Calculated properties

TbCuSb2 in P4/nmm by DFT (r2SCAN) -> number of electrons in occupied 5p states per Sb atom 3.6, normalized first moment of the occupied Sb 5p projected density of states about EF -3.23 eV
NaEu(C2O4)(SO3)·3H2O in P-1 by r²SCAN+rVV10 -> hole mass 14° off the ab-plane normal 40 mₑ
YHfPd2 in P4/mmm by DFT (r2SCAN) -> real part ε1 of the complex permittivity for 633 nm light -5.0, ε2 at 633 nm 9.7
MoOs3 in P6_3/mmc by DFT (r2SCAN) -> average Bader volume of Mo 11.8 Å³, average Bader volume of Os 15.2 Å³
Ag2SnTe2S in Cmc2_1 by r²SCAN+rVV10 -> VBM-referenced center of mass of the occupied Te 5s partial DOS -11.24 eV, number of electrons in occupied 5p states per Te atom 4.5, VBM-referenced center of mass of the occupied Te 5p partial DOS -2.58 eV, number of electrons in occupied 3p states per S atom 4.7, VBM-referenced center of mass of the occupied S 3p partial DOS -4.07 eV
C4H10Cl2FeN2 in C2/c by r²SCAN+rVV10 -> shear modulus 11.4 GPa, modulus of elasticity in tension 29.3 GPa, Poisson coefficient 0.28, calculated density 1.86 g cm⁻³, K 20.3 GPa, universal elastic anisotropy index 1.1
KCeAgS3 in Cmcm by r²SCAN+rVV10 -> effective electron mass in the a direction 35 mₑ
Y2Ir3Al in R-3m by DFT (r2SCAN) -> theoretical band gap 0.0 eV
SrPd2Zn in R-3m by DFT (r2SCAN) -> shear modulus 35.7 GPa, modulus of elasticity in tension 94.5 GPa, Poisson coefficient 0.32, calculated density 7.90 g cm⁻³, K 88.9 GPa, universal elastic anisotropy index 0.34
Sc5Rh6Sn in Cmmm by DFT (r2SCAN) -> spectral reflectance R(λ) at 450 nm 32 %, spectral reflectance R(λ) at 550 nm 43 %, spectral reflectance R(λ) at 633 nm 50 %, spectral reflectance R(λ) at 650 nm 52 %
Cs2LaPuO6 in Fm-3m by r²SCAN+U -> mean Bader charge on cesium atoms 0.84 e, mean Bader charge on lanthanum atoms 2.19 e, mean Bader charge on plutonium atoms 2.75 e, mean Bader charge on oxygen atoms -1.10 e
HgSnI2 in R3m by r²SCAN+rVV10 shifted to the HSE06 gap -> theoretical onset–gap separation (E_onset − E_gap) 0.39 eV, threshold energy for direct absorption of 10 per micrometer 2.84 eV, linear absorption coefficient (direct transitions, 589 nm) 0.61 per μm, theoretical maximum power conversion efficiency of a 0.5 μm thick solar cell from direct absorption 16.4 %
Mg5Au4Zn4 in I4/m by DFT (r2SCAN) -> real part ε1 of the complex permittivity for 633 nm light -23, ε2 at 633 nm 19
CaAu2Ga in P6_3/mmc by DFT (r2SCAN) -> Fermi-level DOS projected onto Ca 3d orbitals (per eV per Ca atom) 0.26, Fermi-level DOS projected onto Au 5d orbitals (per eV per Au atom) 0.065, Fermi-level DOS projected onto Ga 4s orbitals (per eV per Ga atom) 0.060, Fermi-level DOS projected onto Ga 4p orbitals (per eV per Ga atom) 0.62
Hf2FePd in P4/mmm by DFT (r2SCAN) -> ΔHf -0.4 eV atom⁻¹
Ti2GaSb3 in P-4m2 by DFT (r2SCAN) -> σ_abs/V for a small spherical nanoparticle in water at λ = 400–700 nm 7.3 μm²/μm³, σ_abs/V for a small spherical nanoparticle in water at λ = 700–1350 nm 4.3 μm²/μm³
Ni4Be3Si in R-3m by DFT (r2SCAN) -> plasma frequency ωp 5.86 eV, rms band velocity at the Fermi level 4.85 ×10⁵ m/s, ρ·λ 7.52 ×10⁻¹⁶ Ω m², smallest principal plasma frequency 5.36 eV, maximum plasma frequency 6.10 eV, product of bulk resistivity and mean free path (ρ0λ) along the optimal axis 7.13 ×10⁻¹⁶ Ω m²
KNaMnSi4O10 in P-1 by r²SCAN+U -> cell volume per atom 14 Å^3/atom [experimental value: volume = 13.92 Å³/atom (diffraction)]
Sr2Ir3PtGe4 in P-4m2 by DFT (r2SCAN) -> bare Drude plasma energy 3.66 eV, minimum unscreened plasma energy over polarizations 2.04 eV, position of the lowest plasmon resonance 15.14 eV, −ε1/ε2 at 633 nm 0.57, solar absorptance at zero transmittance 38 %, visible light transmission (VLT) through a 10 nm film 35 %
Na3MoCl6 in P-31c by r²SCAN+U+rVV10 shifted to the HSE06 gap -> n⊥c (λ = 589 nm) 1.78, refractive index along the c axis at 589 nm 1.79 [experimental value: refractive index = 1.662 (single crystal, greatest principal value, grain section value), refractive index = 1.646 (single crystal, least principal value, grain section value)]
PrRuSi2 in P2_1/m by DFT (r2SCAN) -> Fermi-level DOS projected onto Pr 5d orbitals (per eV per Pr atom) 0.55, Fermi-level DOS projected onto Ru 4d orbitals (per eV per Ru atom) 0.45, Fermi-level DOS projected onto Si 3p orbitals (per eV per Si atom) 0.21
Sc2Mg3Au2Zn in P-4m2 by DFT (r2SCAN) -> spectral reflectance R(λ) at 450 nm 38 %, spectral reflectance R(λ) at 550 nm 43 %, spectral reflectance R(λ) at 633 nm 52 %, spectral reflectance R(λ) at 650 nm 53 %
La2Pt2In in P4/mbm by DFT (r2SCAN) -> number of electrons in occupied 5d states per La atom 2.1, normalized first moment of the occupied La 5d projected density of states about EF -2.80 eV, number of electrons in occupied 4f states per La atom 0.2, normalized first moment of the occupied La 4f projected density of states about EF -2.25 eV, number of electrons in occupied 5d states per Pt atom 9.0, normalized first moment of the occupied Pt 5d projected density of states about EF -3.26 eV
Li6RuN4 in P42/nmc by DFT (r2SCAN) -> me* 3.10 mₑ